First-principles data

We ran GFN1-xTB (tight binding) on Nb2Se (C2/m) and found that its volume is 18.3 Å³ per atom. In experiments on it, the volume is 18.51 Å³/atom (diffraction).
When Mg3Pd4Al2 (P-3m1) is calculated with DFT (r2SCAN), the volume is 15.4 Å³ per atom.
We ran DFT (r2SCAN) on Sc2RuIr (Fm-3m) and found that its volume is 16.4 Å³ per atom.
We ran vdW-DF-cx on Zr4ZnC2Bi (P-6m2) and found that its volume is 17.6 Å³ per atom.